Simulation summary

WC predicts that MnCoPd$_2$ (Pmmm) (+1% uniaxial strain along [001], other dimensions held) has a net magnetic moment μ of 1.59 μB/atom.
HSE03 gives Cs$_4$TiGeCl$_{12}$ (R$\bar{3}$m) (at 8 GPa) a calculated E$_g$ (direct) of 3.134 eV.
r2SCAN predicts that M-yttrium tantalate (C2/c) has an E$_{form}$ of -3.60 eV/atom. In experiments on it, the formation enthalpy is -2067 kJ/mol (powder, 298 K, oxide melt solution calorimetry).
PET-OMat-S (machine-learned potential) predicts that Co$_2$PtNi$_2$ (R3m) has a bulk modulus K of 200 GPa.
LDA predicts that MgSnO2 (Imma) (+1% uniaxial strain along [010]) has a calculated bandgap energy of 1.58 eV.
MACE-MPA-0+D3(BJ) (machine-learned potential) predicts that Na$_2$TaNbO$_6$ (Pm) (remark: doubtful) has an atomic volume of 12.7 Å³ per atom.
LAK gives MoMn (R$\bar{3}$m) (remark: not the ground state) a net magnetic moment μ of 1.26 μB/atom.
PET-OMat-S (machine-learned potential) predicts that Co$_5$Ag$_6$Cu (P3m1) has an E$_{form}$ of 0.27 eV/atom.